{"formula": "rhombohedral bismuth(III) telluride", "sg": "R-3m", "case": "structure relaxed with r2SCAN+rVV10", "xc": "r2SCAN+rVV10 with independent particles and G0W0's gap, where absorption reaches 1 per μm", "calculated optical gap [eV]": 1.12, "experimental value": "band gap = 0.17 eV (rhombohedral tetradymite)"}